First-principles data

At the revPBE level, In2Ba2Se5 [Pbca] shows a calculated band gap of 1.45 eV.
At the HSE06+D3 level, Au [Fm-3m] shows a Debye temperature of 170 K. Experiment gives Au (Fm-3m) a Debye temperature of 170 K (fcc, 298 K).
According to PET-OMATPES (a learned potential that was trained on r²SCAN), at its own relaxed structure and not DFT's, antifluorite Li2S has a volume of 15.2 Å³/atom. When it is measured, the volume is 15.62 Å³/atom (diffraction).
At the BLYP level, tetragonal KN3 (remark: of the electrons alone, at long wavelengths) shows a refractive index of 1.55 and a birefringence of 0.217. In experiments on it, the size of the birefringence is 0.14 (at 589 nm, approximate value).
According to vdW-DF3-opt2, C14 Laves phase Fe2Ta has a formation energy of -0.25 eV/atom. As measured, Fe2Ta (P63/mmc) has a formation enthalpy of -13.8 kcal/mol (298 K).
At the BLYP level, D024 Pd3Zr [P6_3/mmc] shows a lattice constant a of 5.779 Å and a lattice constant c of 9.518 Å. Experimentally, Pd3Zr (P63/mmc) has a = 5.61 Å (hP16).
At the DFT (PBE) level, InTe-II shows a volume of 31.1 Å³/atom. In the lab, it shows a volume of 29.22 Å³/atom (diffraction).
According to vdW-DF2, rocksalt NaBr (remark: without LO-TO splitting) has a highest zone-center phonon frequency of 127 cm-1. In the lab, NaBr (Fm-3m) shows a highest zone-centre phonon of 135 cm⁻¹ (film, far-infrared transmission).